Task: estimate the DFT (r2SCAN) result for cubic ordered Ga<sub>0.75</sub>Al<sub>0.25</sub>N (P-43m, cubic).
Answer: G-modulus 117 GPa, Young modulus 293 GPa, Poisson's ratio σ 0.26, crystal density 5.45 g cm⁻³, bulk modulus B 200 GPa and universal anisotropy 1.1

Task: estimate the DFT (r2SCAN) result for orthorhombic Zr<sub>3</sub>SnO (Cmcm, orthorhombic).
Answer: G-modulus 53.5 GPa, Young modulus 143 GPa, Poisson's ratio σ 0.34, crystal density 7.45 g cm⁻³, bulk modulus B 144 GPa and universal anisotropy 1.5

Q: What does DFT (r2SCAN) give for orthorhombic LaCu<sub>4</sub>Al (Cmmm, orthorhombic)?
A: The G-modulus is 43.7 GPa, the Young modulus is 115 GPa, the Poisson's ratio σ is 0.32, the crystal density is 7.17 g cm⁻³, the bulk modulus B is 103 GPa and the universal anisotropy is 0.18.

Task: estimate the r2SCAN+U result for monoclinic K<sub>2</sub>Mn<sub>3</sub>V<sub>2</sub>O<sub>8</sub>(OH)<sub>2</sub> (C2/m, monoclinic).
Answer: G-modulus 28.5 GPa, Young modulus 74.8 GPa, Poisson's ratio σ 0.31, crystal density 3.48 g cm⁻³, bulk modulus B 64.8 GPa and universal anisotropy 0.69

Task: estimate the DFT (r2SCAN) result for Nb2Co2AlSb (I-42d).
Answer: G-modulus 95.3 GPa, Young modulus 242 GPa, Poisson's ratio σ 0.27, crystal density 7.59 g cm⁻³, bulk modulus B 173 GPa and universal anisotropy 0.09

Task: estimate the DFT (r2SCAN) result for monoclinic CuFeSe<sub>4</sub> (P2/m, monoclinic).
Answer: G-modulus 34.6 GPa, Young modulus 88.6 GPa, Poisson's ratio σ 0.28, crystal density 6.17 g cm⁻³, bulk modulus B 65.3 GPa and universal anisotropy 0.33

Q: What does r2SCAN+rVV10 give for Ga7AlSb8 (F-43m)?
A: The G-modulus is 34.5 GPa, the Young modulus is 85.9 GPa, the Poisson's ratio σ is 0.25, the crystal density is 5.42 g cm⁻³, the bulk modulus B is 56.1 GPa and the universal anisotropy is 0.43.

Q: What does r2SCAN+rVV10 give for cubic Cs<sub>2</sub>KSmCl<sub>6</sub> (Fm-3m, cubic)?
A: The G-modulus is 8.8 GPa, the Young modulus is 23.0 GPa, the Poisson's ratio σ is 0.31, the crystal density is 3.17 g cm⁻³, the bulk modulus B is 20.4 GPa and the universal anisotropy is 4.8.

Task: estimate the r2SCAN+U result for cubic perovskite LaNiO<sub>3</sub>.
Answer: G-modulus 112 GPa, Young modulus 282 GPa, Poisson's ratio σ 0.26, crystal density 7.26 g cm⁻³, bulk modulus B 192 GPa and universal anisotropy 0.10
In experiments on LaNiO3 (R-3c), the bulk modulus is 188 GPa (powder, room-temperature measurement). In experiments on LaNiO3 (rhombohedral, R-3c), the density is 7.219 g/cm³.

Q: What does DFT (r2SCAN) give for tetragonal Zr<sub>4</sub>RhPd (P4/mmm, tetragonal)?
A: The G-modulus is 48.5 GPa, the Young modulus is 130 GPa, the Poisson's ratio σ is 0.34, the crystal density is 8.08 g cm⁻³, the bulk modulus B is 134 GPa and the universal anisotropy is 0.27.

Task: estimate the DFT (r2SCAN) result for orthorhombic Mg<sub>6</sub>GaBi (Amm2, orthorhombic).
Answer: G-modulus 14.0 GPa, Young modulus 37.9 GPa, Poisson's ratio σ 0.35, crystal density 3.90 g cm⁻³, bulk modulus B 43.1 GPa and universal anisotropy 0.55

Q: What does DFT (r2SCAN) give for trigonal CaMg<sub>2</sub>FeH<sub>8</sub> (P-3m1, trigonal)?
A: The G-modulus is 51.3 GPa, the Young modulus is 120 GPa, the Poisson's ratio σ is 0.17, the crystal density is 2.42 g cm⁻³, the bulk modulus B is 59.2 GPa and the universal anisotropy is 0.06.

Task: estimate the DFT (r2SCAN) result for orthorhombic Zr<sub>6</sub>ON<sub>2</sub> (Pnnm, orthorhombic).
Answer: G-modulus 92.9 GPa, Young modulus 234 GPa, Poisson's ratio σ 0.26, crystal density 6.77 g cm⁻³, bulk modulus B 164 GPa and universal anisotropy 0.07

Task: estimate the DFT (r2SCAN) result for hexagonal ScO (scandium monoxide) (P6<sub>3</sub>/m, hexagonal).
Answer: G-modulus 37.4 GPa, Young modulus 101 GPa, Poisson's ratio σ 0.35, crystal density 3.09 g cm⁻³, bulk modulus B 111 GPa and universal anisotropy 0.72

Task: estimate the DFT (r2SCAN) result for tetragonal Ba<sub>2</sub>SbO<sub>2</sub>Se<sub>2</sub> (I4/mmm, tetragonal).
Answer: G-modulus 30.2 GPa, Young modulus 76.8 GPa, Poisson's ratio σ 0.27, crystal density 5.99 g cm⁻³, bulk modulus B 52.1 GPa and universal anisotropy 2.0

Q: What does DFT (r2SCAN) give for rhombohedral IrPd<sub>2</sub>Sn<sub>4</sub> (R-3m, rhombohedral)?
A: The G-modulus is 38.9 GPa, the Young modulus is 105 GPa, the Poisson's ratio σ is 0.35, the crystal density is 9.95 g cm⁻³, the bulk modulus B is 113 GPa and the universal anisotropy is 0.55.

Task: estimate the r2SCAN+U result for cubic Ba<sub>2</sub>NiUO<sub>6</sub> (Fm-3m, cubic).
Answer: G-modulus 58.9 GPa, Young modulus 153 GPa, Poisson's ratio σ 0.30, crystal density 7.61 g cm⁻³, bulk modulus B 125 GPa and universal anisotropy 0.04

Task: estimate the r2SCAN+U result for monoclinic SrMn<sub>3</sub>(P<sub>2</sub>O<sub>7</sub>)<sub>2</sub> (P2<sub>1</sub>/c, monoclinic).
Answer: G-modulus 43.5 GPa, Young modulus 112 GPa, Poisson's ratio σ 0.29, crystal density 3.69 g cm⁻³, bulk modulus B 87.0 GPa and universal anisotropy 0.22

Task: estimate the DFT (r2SCAN) result for CsCl-type YbCd.
Answer: G-modulus 23.6 GPa, Young modulus 59.9 GPa, Poisson's ratio σ 0.27, crystal density 9.04 g cm⁻³, bulk modulus B 43.7 GPa and universal anisotropy 2.1

Task: estimate the DFT (r2SCAN) result for Sc3Rh2In (P4/mmm).
Answer: G-modulus 48.3 GPa, Young modulus 126 GPa, Poisson's ratio σ 0.30, crystal density 6.77 g cm⁻³, bulk modulus B 103 GPa and universal anisotropy 0.78

Q: What does DFT (r2SCAN) give for orthorhombic Y<sub>2</sub>NiCu<sub>3</sub> (Pmm2, orthorhombic)?
A: The G-modulus is 19.2 GPa, the Young modulus is 53.8 GPa, the Poisson's ratio σ is 0.40, the crystal density is 6.61 g cm⁻³, the bulk modulus B is 88.6 GPa and the universal anisotropy is 0.74.

Q: What does r2SCAN+rVV10 give for monoclinic BaSeF (C2/m, monoclinic)?
A: The G-modulus is 23.3 GPa, the Young modulus is 60.1 GPa, the Poisson's ratio σ is 0.29, the crystal density is 5.40 g cm⁻³, the bulk modulus B is 46.3 GPa and the universal anisotropy is 0.66.

Q: What does DFT (r2SCAN) give for IrPdRhS4 (Imma)?
A: The G-modulus is 21.6 GPa, the Young modulus is 61.4 GPa, the Poisson's ratio σ is 0.42, the crystal density is 7.20 g cm⁻³, the bulk modulus B is 126 GPa and the universal anisotropy is 2.7.

Task: estimate the DFT (r2SCAN) result for orthorhombic ordered Na<sub>0.5</sub>Li<sub>1.5</sub>Ge (Pnma, orthorhombic).
Answer: G-modulus 25.0 GPa, Young modulus 59.1 GPa, Poisson's ratio σ 0.18, crystal density 2.89 g cm⁻³, bulk modulus B 31.0 GPa and universal anisotropy 0.72

Q: What does DFT (r2SCAN) give for monoclinic Pb<sub>2</sub>Zn<sub>3</sub>(PO<sub>4</sub>)<sub>2</sub>(TeO<sub>3</sub>)<sub>2</sub> (P2<sub>1</sub>/c, monoclinic)?
A: The G-modulus is 30.4 GPa, the Young modulus is 79.5 GPa, the Poisson's ratio σ is 0.31, the crystal density is 6.03 g cm⁻³, the bulk modulus B is 65.5 GPa and the universal anisotropy is 0.40.
Experimentally, Pb2Zn3(PO4)2(TeO3)2 (monoclinic) has a density of 6.003 g/cm³ (calculated from X-ray cell).

Task: estimate the DFT (r2SCAN) result for trigonal ordered LaPd<sub>2</sub>Ga<sub>0.5</sub>Al<sub>0.5</sub> (P-3m1, trigonal).
Answer: G-modulus 31.8 GPa, Young modulus 85.5 GPa, Poisson's ratio σ 0.34, crystal density 8.02 g cm⁻³, bulk modulus B 88.9 GPa and universal anisotropy 0.25

Q: What does DFT (r2SCAN) give for monoclinic Ca<sub>8</sub>Fe<sub>3</sub>N<sub>8</sub> (C2/m, monoclinic)?
A: The G-modulus is 48.4 GPa, the Young modulus is 122 GPa, the Poisson's ratio σ is 0.26, the crystal density is 3.32 g cm⁻³, the bulk modulus B is 81.7 GPa and the universal anisotropy is 0.18.

Task: estimate the DFT (r2SCAN) result for Ga2SiSe (I-42d).
Answer: G-modulus 38.0 GPa, Young modulus 95.0 GPa, Poisson's ratio σ 0.25, crystal density 4.42 g cm⁻³, bulk modulus B 63.9 GPa and universal anisotropy 0.46

Q: What does DFT (r2SCAN) give for tetragonal Cu<sub>6</sub>Fe<sub>2</sub>SnS<sub>8</sub> (P-4m2, tetragonal)?
A: The G-modulus is 32.4 GPa, the Young modulus is 85.2 GPa, the Poisson's ratio σ is 0.31, the crystal density is 4.73 g cm⁻³, the bulk modulus B is 76.5 GPa and the universal anisotropy is 0.45.
When Cu6Fe2SnS8 (P-4m2) is measured, the density is 4.66 g/cm³ (mawsonite).

Q: What does DFT (r2SCAN) give for tetragonal Ti<sub>4</sub>FeIr<sub>3</sub> (I4/mmm, tetragonal)?
A: The G-modulus is 65.6 GPa, the Young modulus is 179 GPa, the Poisson's ratio σ is 0.36, the crystal density is 11.7 g cm⁻³, the bulk modulus B is 217 GPa and the universal anisotropy is 0.89.

Q: What does DFT (r2SCAN) give for GeSe (R3m)?
A: The G-modulus is 21.3 GPa, the Young modulus is 52.0 GPa, the Poisson's ratio σ is 0.22, the crystal density is 5.28 g cm⁻³, the bulk modulus B is 22.8 GPa and the universal anisotropy is 5.0.
Experimentally, GeSe (Pnma) has a bulk modulus of 37.9 GPa. Experimentally, GeSe (orthorhombic, Pnma) has a density of 5.6 g/cm³ (298 K).

Task: estimate the DFT (r2SCAN) result for CuGe2P3 (Imm2).
Answer: G-modulus 58.3 GPa, Young modulus 144 GPa, Poisson's ratio σ 0.23, crystal density 4.37 g cm⁻³, bulk modulus B 90.2 GPa and universal anisotropy 0.47
When CuGe2P3 (alloy, F-43m) is measured, the bulk modulus is 86.7 GPa. When CuGe2P3 (phase not stated) is measured, the density is 4.318 g/cm³.